Crystal	Space group	Case	measured	Functional	Calculated direct gap E_g,dir [eV]
ScBiSe2Te	R3m	-	-	LAK	1.111
Pb2HfTiO6 (lead hafnium titanium oxide)	P4mm	-	-	r²SCAN0	4.198
HfSSe	-	nanosheet, both in-plane lattice constants changed by +0.5%	-	DFT-LDA	1.446
In2GaAlN4 (indium gallium aluminum nitride)	P3m1	uniaxial strain ε = +1.2% along [0001]	-	DFT (PBEsol)	0.325
Sn6S5Se	Amm2	at a pressure of 2 GPa	-	optB88-vdW	0.224
CdSn3O4 (cadmium tin oxide)	P4mm	-	-	HSE06@PBE	1.806
YAl4BN6	P3m1	-	-	DFT (PBEsol)	2.052
cuprous iodide	P3m1	-	CuI (γ, F-43m): band gap 3.1 eV (direct)	HSE03	2.710
Ca2BiCl (calcium bismuth chloride)	P3m1	at the lattice parameters of Ca2SbCl	-	DFT-LDA	0.821
Rb2TaNbO6 (rubidium tantalum niobium oxide)	Fm-3m	at the lattice parameters of K2TaNbO6	-	GW (G0W0 from PBE)	2.681
ordered HfS1.2Se0.8	Cm	biaxial ε_∥ = -2%, (001) plane	-	HSE06@PBE	1.322
dimercury difluoride	I4/mmm	-	-	HSE06@PBE	3.412
Ba2YGaS5 (barium yttrium gallium sulfide)	Cmc2_1	biaxial ε_∥ = -1.5%, (010) plane	-	HSE06 hybrid DFT	2.828
LaOBiS2	-	sheet	-	HSE06@PBE	1.309
K2TaSbO6	Fm-3m	-	-	HSE06@PBE	4.658
Ge3HfTi2O9	P4mm	-	-	HSE06 hybrid DFT	3.973
GeSb2S4	-	nanosheet	-	r2SCAN meta-GGA	0.494
BST 50/50	Pm	-	BaSrTi2O6 (alloy, Pm-3m): smallest direct gap 3.96 eV (film, optical transmittance)	PBE0	4.898
YLaAl2O6 (yttrium lanthanum aluminum oxide)	P-3m1	-	-	HSEsol	5.303
Ba2SrTi3O9 (barium strontium titanium oxide)	P3m1	uniaxial strain ε = +2% along [1-100]	-	r2SCAN meta-GGA	2.721
GeSSe	-	nanosheet	-	LAK	0.783
Pb2RbPBr2	P-6m2	biaxial ε_∥ = -2%, (0001) plane	-	GW (G0W0 from PBE)	0.822
zirconium oxide	Pca2_1	-	ZrO2 (monoclinic, P21/c): smallest direct gap 5.3 eV (electron energy loss spectroscopy)	HSE06 hybrid DFT	5.684
KNaMgF4 (potassium sodium magnesium fluoride)	I4mm	-	-	HSE06@PBE	8.537